Computed values

When rock-salt NY (Fm$\bar{3}$m) is calculated with r²SCAN, the volume is 14.7 Å³ per atom. Measurements on NY (Fm-3m) find a volume of 14.65 Å³/atom (diffraction). When skutterudite CoAs3 (Im-3) is calculated with r2SCANh, the volume is 17.1 Å³ per atom. As measured, it has a volume of 17.20 Å³/atom (diffraction).